IrRhAl2 (P4/mmm), (110) surface, 4.2 Å film; DFT-r2SCAN; DOS within ~0.2 eV of EF 0.597 states/eV per atom
titanium tantalum oxide (TiTaO₄) (I4̄m2, #119); DFT-PBEsol; total magnetic moment per atom 0.13 μB/atom
potarite (PdHg); PET-OMAD-S (machine-learned potential); volume 16.9 Å3/atom [expt.: volume = 16.91 Å³/atom (diffraction)]
ordered Mg₀.₅Zn₀.₅GeO₃ (R3, #146), neutral native magnesium interstitial, 40-atom supercell, referenced to the pure elements; DFT-PBE (remark: doubtful: it includes the strain energy of another functional's geometry); defect formation enthalpy ΔHf 2.50 eV
barium bismuth lead oxide (Ba₂BiPbO₆) (C2/m, #12); revPBE; DOS within ~0.4 eV of EF 0.098 states/eV per atom
CdCl2-type cobalt dichloride (R3̄m, #166), 2D sheet, 1 layer thick; rev-vdW-DF2; ionization potential 6.38 eV
K2NaSb (P63mc); DFT-PBEsol (remark: doubtful: the cell and its end members may not have kept one structure); mixing energy relative to Na₃Sb and K₃Sb in the P63/mmc structure 35.96 meV/atom
ScZnAlO4 (R3m), Ag substituting for Zn, 1 in 4; DFT-PBE; total spin moment ms of the cell 1 μB; highest spin magnetic moment among all atomic sites 0.377 μB
RbSn₂AsBr₂ (P6̄m2, #187), neutral native tin interstitial, 24-atom supercell, referenced to the pure elements; DFT-PBE (remark: doubtful); defect formation enthalpy ΔHf 1.00 eV
Al₃P₂As (Pmn2₁, #31), (100) slab, slab thickness = 9.9 Å; RPBE; EA 4.52 eV
ordered PtGe₀.₂₅Si₀.₇₅ (Pmc2₁, #26), neutral antisite silicon on the germanium sublattice, supercell of 32 atoms; DFT-PBE; avg. 1NN radial relaxation around the defect (+ outward, − inward) -0.051 Å; maximum atomic displacement in the host lattice 0.096 Å
graphite (carbon) (P6₃/mmc, #194), 2D sheet, 1 layer thick; r2SCAN+rVV10; nearest-neighbor distance averaged over all atoms 1.419 Å; geometric thickness (center to center of the outermost atoms) 0.000 Å; a 2.457 Å
rutile MgF2 (P42/mnm), neutral H interstitial, 24-atom cell, F-rich; SCAN (remark: doubtful: it includes the strain energy of another functional's geometry); defect formation enthalpy ΔHf 3.02 eV
GeSiCSn (R3m, #160), (112̄0) slab, slab thickness = 3.7 Å; WC; ionization potential 4.85 eV
zirconium tantalum carbide (ZrTa₂C₃) (Immm, #71), (001) slab, slab thickness = 9.6 Å; DFT-r2SCAN; calculated band-gap energy 0.00 eV
Li-Al compound Li₃Al₂ (R3̄m, #166); r2SCAN+D3(BJ); DOS within ~0.2 eV of EF 0.184 states/eV per atom